First-principles data

Calculations on PbTiAs2O8 (C2/m) (+1.5% biaxial strain in the (010) plane) with DFT-PBEsol yield a volume of 14.3 Å³ per atom.
Calculations on TiRh4Al5 (P4/mmm) (biaxial ε∥ = -1.5%, (001) plane) with DFT (r2SCAN) yield a volume of 13.7 Å³ per atom.
Calculations on Sc3Zn4Si4 (Immm) (uniaxial strain ∥ [010]: -1.2%) with PET-OMAD-S (machine-learned potential) yield a volume of 15.8 Å³ per atom.
Calculations on LaYAl2 (P4/mmm) with MS0 yield a volume of 25.0 Å³ per atom.
With PET-OMat-S (machine-learned potential), we obtain for Ti8Ru3Ag (P4/mmm) a volume of 15.9 Å³ per atom.
Calculations on Mg4Pt2Ag (R-3m) (biaxial ε∥ = -1.6%, (0001) plane) with DFT (r2SCAN) yield a volume of 17.6 Å³ per atom.
Calculations on MgHf4TiNi6 (Imm2) (biaxial ε∥ = -1%, (001) plane) with CHGNet 0.3.0 (machine-learned potential) yield a volume of 15.3 Å³ per atom.
Calculations on La2MnPt3As4 (P-4m2) (alternating spin-up and spin-down (001) planes) with DFT (r2SCAN) yield a volume of 19.9 Å³ per atom.
With DFT-PBEsol, we obtain for Sc3CoCu2Al3 (P-62m) a volume of 16.0 Å³ per atom.
With WC, we obtain for La2AlInO6 (R-3) a volume of 12.4 Å³ per atom.
With DFT-PBEsol, we obtain for Mo6MnFeAl4C4 (Cm) a volume of 12.4 Å³ per atom.
With r²SCAN+D3(BJ), we obtain for VTaCTe2 (P3m1) a volume of 18.4 Å³ per atom.
With DFT (r2SCAN), we obtain for CsCl-type LuZn a volume of 20.9 Å³ per atom. Experimentally, it has a volume of 21.27 Å³/atom (diffraction).
With DFT-PBEsol, we obtain for OsSn2 (I4/mcm) (uniaxial strain ∥ [100]: -1.5%) a volume of 19.3 Å³ per atom.
With MS-PBEl, we obtain for Ti3InN (Pm-3m) (uniaxial strain ∥ [001]: -0.8%) a volume of 14.8 Å³ per atom.
With hybrid DFT (HSE06), we obtain for CdO (P63mc) (at 16 GPa) a volume of 13.7 Å³ per atom. As measured, CdO (Fm-3m) at ambient pressure has a volume of 12.95 Å³/atom (diffraction).